G₀W₀@r2SCAN run on SrAl2O4 (space group P21) finished: minimum vertical gap from one-shot GW before the excitonic correction = 7.47 eV
r2SCAN+rVV10 run on AgGe₂Te₃ (space group #2) finished: heat of formation = 0.0 eV per atom
DFT-PBEsol run on Ca3Re4Ge4 (space group I-43m) finished: bulk modulus B0 = 114 GPa
DFT-r2SCAN run on FeSi (space group Pm-3m) finished: modulus of rigidity = 138 GPa, E = 355 GPa; vs measured: FeSi (P213): shear modulus 116.5 GPa (ultrasonic interferometry with synchrotron X-rays), Young's modulus 312 GPa (polycrystal, 273 K, flexural resonance)
PBE0 run on orthorhombic calcium titanate (space group #62) finished: calculated VBM–CBM gap = 4.7 eV; vs measured: band gap 3.6 eV (approximate)
DFT-r2SCAN run on ordered In₀.₅Al₀.₅Te (space group #140), (310) facet finished: surface energy = 0.2 J m-2
r2SCAN, without spin-orbit coupling, averaged at 300 K, over all directions run on scheelite-type zirconium germanate finished: average hole effective mass = 3.29 mₑ
DFT-HSE06 run on AgZnGaS₃ (space group #8) finished: n-type Fermi surface complexity factor Nv*K* from HSE06 = 1, smallest principal electron effective mass (HSE06) = 0.19 mₑ, HSE06 electron effective mass along the heaviest direction = 0.24 mₑ, smallest HSE06 direct gap between the first and second conduction bands near the band edge = 1.63 eV, assured HSE06 conduction-band complexity factor = 1, assured HSE06 electron DOS effective mass = 0.21 mₑ
HSEsol run on ZnSb2O4 (space group P42/mbc) finished: calculated minimum direct band gap = 3.53 eV, volumetric mass density = 5.88 g cm⁻³, decomposition energy (negative if stable) = 1 meV per atom
DFT-r2SCAN run on Pt₂Sc₂O₇ (space group #227) finished: heat of formation = -2.2 eV per atom
DFT-r2SCAN run on Fe4CoAl5 (space group P4/mmm) finished: heat of formation = -0.3 eV per atom
G₀W₀@r2SCAN, before the exciton run on BiTeO₄ (space group #9) finished: calculated Eg (G0W0, no excitonic correction) = 4.22 eV
DFT-HSE06 run on magnesium telluride (space group #225) finished: calculated minimum direct band gap = 3.04 eV, calculated band-gap energy (incl. SOC) = 0.77 eV; vs measured: MgTe (F-43m): band gap 3.5 eV (quoted in the Experimental column of Table 1); MgTe (phase not stated): band gap 3.49 eV
HSE06 with spin-orbit coupling where it matters, at 300 K run on LaZnGeH (space group P3m1) finished: density of states effective mass for electrons mde with the HSE06 hybrid functional = 0.43 mₑ
r2SCAN+U, at 300 K with vibrations run on BaMn₂O(PO₄)₂ (space group #5) finished: finite-temperature volume V at room temperature (r²SCAN+U, vibrations included) = 13.46 Å³ per atom
DFT-r2SCAN run on IrAl3 (space group P63/mmc), (11-20) surface finished: surface energy = 1.4 J m-2